In experiments on SrHfO3 (Pnma), the band gap is 6.1 eV (film, spectroscopic ellipsometry). SrHfO3 (R3m) (at 5 GPa) was studied in rSCAN, where its calculated smallest direct gap equals 4.717 eV.